{"formula": "Zr4ZnO2", "sg": "Cmcm, No. 63", "xc": "r2SCAN", "atomic volume [A^3/atom]": 15}
{"formula": "Zr5O2(22-1) slab", "sg": "C2/c, No. 15", "xc": "r2SCAN", "vacuum work function [eV]": 3.6}
{"formula": "Y3S4", "sg": "P6_3/m, No. 176", "xc": "r2SCAN", "B_0 [GPa]": 54}
{"formula": "ScCrGe2", "sg": "Pbam, No. 55", "xc": "r2SCAN", "largest atom-resolved magnetic moment [μB]": 2.74, "μ_0M [T]": 0.00, "unsigned degree of spin polarisation at E_F [%]": 0.00, "E(lowest non-FM order) − E(FM) [meV per magnetic atom]": -115}
{"formula": "Nd2MgZrO6", "sg": "P2_1/c, No. 14", "xc": "HSE06", "remark": "4f levels left out", "computed VBM–CBM gap [eV]": 5.9}
{"formula": "RaNb2O6", "sg": "Pbam, No. 55", "xc": "r2SCAN", "net magnetic moment μ [μ_B/atom]": 0.0}
{"formula": "Pd5Cd2Tl", "sg": "I4/mmm, No. 139", "xc": "r2SCAN", "net magnetic moment μ [μ_B/atom]": 0.0}
{"formula": "Sc3Hf2Sb3", "sg": "P6_3/mcm, No. 193", "xc": "r2SCAN+rVV10", "density [g cm⁻³]": 8.02, "ΔE vs. competing phases [meV per atom]": 29, "cohesive energy per atom [eV atom⁻¹]": 5.14, "total DOS at the Fermi energy [per eV per atom]": 0.48}
{"formula": "Hg2GeSe4", "sg": "I-4, No. 82", "xc": "the study of doping limits (r2SCAN+rVV10, against HSE06's band edges)", "n-type dopability limit below the conduction-band minimum (CBM) [eV]": -0.34, "p-type Fermi-level pinning energy above the valence-band maximum [eV]": 0.31}
{"formula": "DyCuIn(111) slab", "sg": "F-43m, No. 216", "xc": "BEEF-vdW, on RPBE's structures", "OH adsorption energy (BEEF-vdW) [eV]": -2.06, "Cl adsorption energy (BEEF-vdW) [eV]": -2.90, "BEEF-vdW adsorption energy of Cl relative to that of OH [eV]": -0.84}
{"formula": "thorium nitride iodide", "sg": "P4/nmm, No. 129", "xc": "r2SCAN+rVV10", "density [g cm⁻³]": 7.87, "ΔE vs. competing phases [meV per atom]": -366, "cohesive energy per atom [eV atom⁻¹]": 6.22}
{"formula": "sodium silicide", "sg": "C2/c, No. 15", "xc": "r2SCAN+rVV10", "atomic volume [A^3/atom]": 23, "measured": "volume = 24.23 Å³/atom (293 K, diffraction)"}
{"formula": "La3Al5O12", "sg": "Ia-3d", "case": "interstitial Si", "xc": "r2SCAN, against HSE06's band edges", "E_C − E_D [eV]": 0.81}
{"formula": "MnPt7Ge2", "sg": "I4/mmm, No. 139", "xc": "r2SCAN", "density [g cm⁻³]": 16.28, "ΔE vs. competing phases [meV per atom]": 3, "cohesive energy per atom [eV atom⁻¹]": 5.52, "total DOS at the Fermi energy [per eV per atom]": 0.41}
{"formula": "PrZn", "sg": "P6_3/mmc, No. 194", "xc": "r2SCAN+rVV10", "remark": "4f moments left out", "net magnetic moment μ [μ_B/atom]": 0.0}
{"formula": "cobalt tellurite", "sg": "Pnma, No. 62", "xc": "r2SCAN+U", "atomic volume [A^3/atom]": 12}